Calculated properties

Ru$_7$Pt [P4/mmm, no. 123] by WC => density of states within about 0.2 eV of the Fermi level 1.006 states/eV per atom
VTi3Te8 [R-3m] by rev-vdW-DF2 => magnetic moment 0.07 μB/atom
NiFe [P4/nmm, no. 129] by WC => density of states within about 0.2 eV of the Fermi level 0.956 states/eV per atom, mean Fermi velocity 2.978 10⁵ m/s, spin polarisation near the Fermi level -13.73 %, largest spin moment on one atom 2.352 μB [experiment: Fe0.5Ni0.5 (alloy, Fm-3m): ordered moment 2.54 μB (single crystal, for Fe, 300 K, disordered, neutron scattering)]
AuCu3-type UTl$_3$ by PBEsol+U => volume 25.2 Å³/atom [experiment: volume 25.76 Å³/atom (diffraction)]